[PBEsol+D3] Ag2CuAl in C2/c: density of states within about 0.4 eV of the Fermi energy = 0.272 states/eV per atom
[RPBE] Ti2HfCN2 in No. 156: cell volume per atom = 10.7 A^3/atom
[DFT-PBE] L12 Ni3Ga, at the lattice parameters of Ni3Si: frequency of the lowest Γ-point optical mode (negative values denote imaginary frequencies) = 195.6 cm-1
[DFT-PBE] SnPtS4 in P2/m: hole effective mass mh* harmonically averaged over directions = 0.458 m0
[DFT-PBEsol] CdPtH6 in R-3, at 3 GPa: lattice parameter a = 4.421 Å, lattice constant c = 11.77 Å, crystal density = 7.842 g/cm3, average nearest-neighbor distance = 1.690 Å, shortest bond length from Cd to its first coordination sphere = 2.047 Å, maximum distance from Cd to its first-shell neighbors = 2.047 Å
[revPBE] ZrSeTe in No. 187 (remark: doubtful: it includes the strain energy of another functional's geometry): E_f = -0.95 eV per atom
[DFT (LDA)] Ge2SiC in P3m1: density of states within about 0.2 eV of the Fermi energy = 0.428 states/eV per atom, average electron speed at the Fermi level = 6.014 10⁵ m/s
[DFT-PBE] ordered ZnS0.5Se0.5 in No. 115: frequency of the lowest Γ-point optical mode (negative values denote imaginary frequencies) = 79.31 cm-1, average high-frequency dielectric constant = 6.612, zero-frequency electronic refractive index (directional average) = 2.571
[DFT-PBE] Na2MnCl4 in Pbam, -3% uniaxial strain along [001]: computed Eg = 2.07 eV
[revPBE] ordered In0.5Ga0.25Al0.25Sb in No. 115: computed minimum direct band gap = 0.173 eV
[DFT-PBEsol] SrCaVO4 in I4mm, -2.4% uniaxial strain along [001]: lattice parameter a = 3.767 Å, lattice constant c = 11.97 Å, crystal density = 4.744 g/cm3, average nearest-neighbor distance = 2.021 Å, shortest bond length from Sr to its first coordination sphere = 2.323 Å, maximum distance from Sr to its first-shell neighbors = 2.674 Å
[DFT-r2SCAN] MgZnTe2 in R-3m (remark: doubtful): density of states within about 0.2 eV of the Fermi energy = 0.166 states/eV per atom
[DFT-PBEsol] Zr6C5N in No. 164: cell volume per atom = 12.6 A^3/atom
[DFT-PBEsol] PbSn in No. 22, -0.5% biaxial strain parallel to (100): computed Eg = 0.00 eV
[CHGNet 0.3.0 (machine-learned potential)] rhombohedral barium titanate, at p = 6 GPa: cell volume per atom = 12.9 A^3/atom; vs lab value: BaTiO3 (R3m) at ambient pressure: volume = 12.84 Å³/atom (diffraction)
[rev-vdW-DF2] SnReSe4 in No. 156, at p = 1.5 GPa: density of states within about 0.2 eV of the Fermi energy = 0.498 states/eV per atom, spin polarization near the Fermi level = 54.84 %, maximum local spin moment = 0.834 μ_B
[DFT-PBE] IrMoO4 in No. 65, at p = 5 GPa (remark: not the ground state): lattice parameter a = 6.430 Å, unit-cell edge length b = 6.494 Å, lattice constant c = 3.152 Å, crystal density = 8.886 g/cm3, average nearest-neighbor distance = 1.975 Å, shortest bond length from O to its first coordination sphere = 1.952 Å
[DFT-r2SCAN] NaAg4CrO4 in No. 59: maximum local spin moment = 2.690 μ_B
[GFN1-xTB (tight binding)] ordered W0.5Mo0.5S0.25Se1.75 in No. 156, -0.5% biaxial strain parallel to (0001): computed minimum direct band gap = 1.153 eV
[DFT-PBEsol] ordered Ba0.5Sr0.5ZrO3 in No. 38: computed minimum direct band gap = 3.468 eV
[DFT-PBEsol] MoCoSi4 in No. 166: cell volume per atom = 14.0 A^3/atom
[DFT-PBEsol] HfZr2Nb2N5 in No. 107, at the lattice parameters of HfTa2Nb2N5: average nearest-neighbor distance = 2.185 Å, ⟨dNN⟩ (Zr site, 6-fold coordination) = 2.207 Å
[PET-OMat-S (machine-learned potential)] TiSi5C6 in P3m1, -1% uniaxial strain along [11-20]: cell volume per atom = 10.9 A^3/atom
[DFT-r2SCAN] WReP4 in No. 8: density of states within about 0.2 eV of the Fermi energy = 0.321 states/eV per atom
[DFT (LDA)] BiAsSTe2 in No. 160 (remark: doubtful: it includes the strain energy of another functional's geometry): E_f = -0.15 eV per atom
[DFT-PBEsol] ordered In0.25Ga0.25Al0.5P in No. 160, -2% biaxial strain parallel to (0001): strain perpendicular to the (0001) plane = 1.137 %
[DFT-PBE] V4C in No. 221: density of states within about 0.2 eV of the Fermi energy = 1.274 states/eV per atom
[DFT-PBE] PbAs2S4 in No. 62, (010)-plane biaxial strain: +1.5%, cell clamped out of plane: E_strain = 0.788 meV per atom, average in-plane stress (tensile positive) = 0.448 GPa
[DFT (LDA)] Al4C2Ge in No. 160: cell volume per atom = 13.8 A^3/atom
[DFT-PBE] FeNi in No. 156: magnetic moment per atom = 1.60 μ_B/atom; vs lab value: Fe0.5Ni0.5 (alloy, Fm-3m): saturation moment per atom = 1.65 μB (magnetisation)
[DFT (LDA)] Ti6SnSb in No. 187, at p = 7.5 GPa: density of states within about 0.2 eV of the Fermi energy = 1.103 states/eV per atom
[vdW-DF-cx] ScZnAlO4 in No. 160, -1% biaxial strain parallel to (0001) (remark: doubtful): hole effective mass mh* harmonically averaged over directions = 1.964 m0